Calculated properties

## Cd4As2Br3 in Pa-3, cell and ions relaxed in r2SCAN+rVV10
LAK results
theoretical band gap: 1.66 eV

## CaMg2Bi2 in P-3m1
revPBE+D3 results
unit cell dimension a: 4.688 Å
unit-cell edge length c: 7.525 Å
experimental value: a = 4.724 Å (trigonal CaAl2Si2-type, 300 K, powder XRD)

## huntite-type GdFe3(BO3)4
r²SCAN results
cell volume per atom: 10.0 A^3/atom
experimental value: volume 9.87 Å³/atom (297 K, diffraction)

## paraelectric CsH2PO4
HSE06 results
theoretical band gap: 6.91 eV

## NaBrO3 in P2_13
HSE06 results
theoretical E_g^dir: 6.57 eV

## wurtzite ZnO in P63mc
rVV10 results
c33: 205 GPa
c44: 35.4 GPa
c66: 39.1 GPa
experimental value: C33 211 GPa, C44 42.5 GPa (at room temperature, on a single crystal), C66 44.29 GPa (wurtzite)

## spinel ZnCo2O4
r²SCAN+D4 results
unit cell dimension a: 8.043 Å
experimental value: a = 8.047 Å (spinel)

## holmium vanadium oxide HoVO4 in I4_1/amd
HSE06+D3 results
remark: 4f levels left out
theoretical E_g^dir: 4.61 eV
experimental value: band gap 3.79 eV (optical absorption)

## cubic perovskite BaSnO3
r²SCAN+D3 results
cell volume per atom: 14.0 A^3/atom
experimental value: volume 13.87 Å³/atom (diffraction)

## PbCuAsS3 in Pmn2_1
HSEsol results
remark: of the electrons alone, at long wavelengths
optical index n: 2.83
birefringence δ: 0.101

## iron iodide FeI2 in P-3m1
B3LYP results
remark: it relaxed far from the starting structure
theoretical E_g^dir: 3.12 eV

## zircon-type YbVO4
r²SCAN results
cell volume per atom: 12.8 A^3/atom
experimental value: volume 12.87 Å³/atom (diffraction)